[r2SCAN meta-GGA] TiCrSr2O6 [Fm-3m]: mean atomic volume = 11.6 Å³ per atom
[r2SCAN meta-GGA] face-centered cubic elemental ruthenium: electronic density of states near the Fermi level (within about 0.2 eV) = 1.037 states/eV per atom, Fermi velocity averaged over the Fermi surface = 7.102 10⁵ m/s, Voigt–Reuss–Hill shear modulus = 199.5 GPa, Hill Young's modulus E_H = 498.8 GPa, elastic constant C11 = 507.6 GPa, elastic constant C12 = 245.4 GPa [lab value: Ru (hcp, P63/mmc): shear modulus = 173 GPa, Young's modulus = 414 GPa (293 K, static)]
[r2SCAN meta-GGA] PtHfSe4 [C2/m], (100) biaxial strain, ε = +2%: calculated energy band gap = 0.23 eV
[PBE+U] Zn16Cu7Gd6 [I-42m]: lattice constant a = 8.919 angstrom, length of lattice vector c = 12.61 angstrom
[DFT (PBE)] Sn6C5Ge [Pmm2]: calculated energy band gap = 0.00 eV
[r2SCAN meta-GGA] TiZrHf2O8 [Pmm2], under an applied pressure of 4.5 GPa (remark: doubtful): average electron effective mass = 2.86 m_0
[DFT (PBE)] GaIr4Ti2Sr2 [C2/m]: mean Ti-site bond distance (CN = 5) = 2.602 angstrom
[DFT (PBEsol)] FeMnCa2Si2 [P-4m2]: net magnetization = 0.51 μ_B/atom
[HSE06@PBE] hexagonal GaInO3, under an applied pressure of 1.5 GPa: calculated minimum vertical band gap = 3.445 eV [lab value: GaInO3 (β-Ga2O3 type, C2/m) at ambient pressure: band gap = 3.3 eV (approximate)]
[r2SCAN meta-GGA] yttrium orthoniobate [P2_1/c]: calculated minimum vertical band gap = 2.559 eV [lab value: YNbO4 (C2/c): band gap = 4.4 eV (transmittance)]
[HSE06@PBE] Al3PAs2 [P3m1]: calculated energy band gap = 2.05 eV
[PBE+D3(BJ)] Ca2GeO4 [P21/c] (remark: doubtful): hole conductivity effective mass (directional harmonic mean) = 5.848 m_0
[DFT (PBEsol)] α-zirconium: electronic density of states near the Fermi level (within about 0.2 eV) = 1.022 states/eV per atom, Fermi velocity averaged over the Fermi surface = 3.343 10⁵ m/s, Voigt–Reuss–Hill shear modulus = 31.49 GPa, Hill Young's modulus E_H = 85.39 GPa, elastic constant C11 = 144.7 GPa, elastic constant C12 = 70.42 GPa [lab value: shear modulus = 33.3 GPa (hcp, polycrystal, 298 K, annealed), Young's modulus = 95 GPa (298 K, commercial purity), C11 = 143.4 GPa (hcp, single crystal, 298 K), C12 = 72.8 GPa (hcp, single crystal, 298 K)]
[r2SCAN meta-GGA] Cu4Co [R-3m]: mean atomic volume = 11.4 Å³ per atom
[PET-MAD-S 1.6 (machine-learned potential)] TaLaBa2O6 [Fm-3m]: mean atomic volume = 16.4 Å³ per atom
[r2SCAN meta-GGA] Mn2La3O7 [Cmcm]: net magnetization = 0.75 μ_B/atom